Computed values

[r2SCAN] rhombohedral KNiAsO4 (#148): largest on-site spin moment = 1.690 μB [measured: ordered moment = 1.8 μB (for Ni, neutron powder diffraction)]
[PET-OMat-S (machine-learned potential)] monoclinic In2Ag3Ge2 (indium silver germanide) (#12) (remark: doubtful): mean atomic volume = 20.4 A^3/atom
[SevenNet-l3i5+D3(BJ) (machine-learned potential)] NaLiTaNbO6 (R3): C44 = 25.85 GPa, νH = 0.302, longitudinal sound speed in the polycrystalline material = 5.048 km/s, aggregate shear-wave velocity VS = 2.688 km/s, θD from elastic constants = 390.2 K
[WC] zinc-blende cuprous bromide, ε = +2% along [111], all other strain components zero: theoretical band gap Eg = 0.37 eV [measured: unstrained CuBr (F-43m): band gap = 3.08 eV (direct)]
[MACE-MPA-0 (machine-learned potential)] tetragonal zirconium diselenide (#137): mean atomic volume = 24.3 A^3/atom
[PBEsol] tetragonal Pb4S3Se (#139): E_f = -0.55 eV atom⁻¹
[PBE+D3(BJ)] trigonal V2SSe3 (#156), -1% equibiaxial strain in (0001): density of states within about 0.2 eV of the Fermi energy = 0.425 states/eV per atom, spin polarization P close to the Fermi level = -18.60 %, largest on-site spin moment = 0.774 μB, E_strained − E_unstrained = 2.372 meV atom⁻¹, direction-averaged in-plane stress σip (positive for tension) = -1.868 GPa
[LDA] CdZn3O4 (C2/m): minimum optical phonon frequency ω_min at the Γ point (imaginary modes negative) = 108.4 1/cm
[PBEsol] half-Heusler LuNiBi, -1% equibiaxial strain in (001): minimum optical phonon frequency ω_min at the Γ point (imaginary modes negative) = 130.5 1/cm
[TPSS] Sr2ZrSnO6 (P4/mbm): theoretical minimum direct band gap = 2.865 eV
[r2SCAN] NbW2Ge3Si3 (I4mm): crystal density = 9.640 g/cm^3, average nearest-neighbor distance = 2.652 Å, a = 3.285 Å, unit cell dimension c = 24.35 Å, mean bond length between the Nb site and its 10 nearest neighbours = 2.709 Å
[PBE] Mg4As2O9 (P-3): electron effective mass m* = 0.36 m₀
[r2SCAN+rVV10] orthorhombic hafnium titanate (#59): mean atomic volume = 10.4 A^3/atom
[BLYP] cubic tungsten(VI) oxide (#221): minimum optical phonon frequency ω_min at the Γ point (imaginary modes negative) = -284.3 1/cm
[PBEsol] monoclinic Sc4Al3N7 (scandium aluminum nitride) (#12): mean atomic volume = 10.0 A^3/atom
[PBEsol] In2Hf2O7 (C2/m): E_f = -2.58 eV atom⁻¹
[PBE] trigonal Co-Pd-Ni compound Co3Pd5Ni2 (#156), ε = +3% along [11-20], all other strain components zero: density of states within about 0.2 eV of the Fermi energy = 1.397 states/eV per atom, spin polarization P close to the Fermi level = -68.56 %, largest on-site spin moment = 2.037 μB, E_strained − E_unstrained = 9.203 meV atom⁻¹, tension-positive uniaxial stress = 6.963 GPa
[LDA] Rb3Cl2I (P-6m2) (remark: without LO-TO splitting): maximum zone-center phonon frequency (no LO-TO splitting) = 165 1/cm
[MS2] trigonal SnW2MoS8 (tin tungsten molybdenum sulfide) (#156) (remark: doubtful: it includes the strain energy of another functional's geometry): E_f = -0.62 eV atom⁻¹
[PBEsol] trigonal Li3Ag3PAs (#156): theoretical band gap Eg = 0.00 eV
[r2SCAN] hexagonal cesium magnesium trichloride (#194), +0.5% equibiaxial strain in (0001): theoretical band gap Eg = 5.87 eV [measured: unstrained CsMgCl3 (P63/mmc): band gap = 8.5 eV]
[MACE-MPA-0 (machine-learned potential)] HfZrMo4 (F-43m): minimum optical phonon frequency ω_min at the Γ point (imaginary modes negative) = 104.1 1/cm
[PBEsol] rhombohedral MgScGaO4 (magnesium scandium gallium oxide) (#160), -1.6% equibiaxial strain in (0001): E_strained − E_unstrained = 5.627 meV atom⁻¹, direction-averaged in-plane stress σip (positive for tension) = -4.923 GPa
[r2SCAN] YSc2In2N5 (Imm2), +2% biaxial strain in the (001) plane: mean atomic volume = 12.9 A^3/atom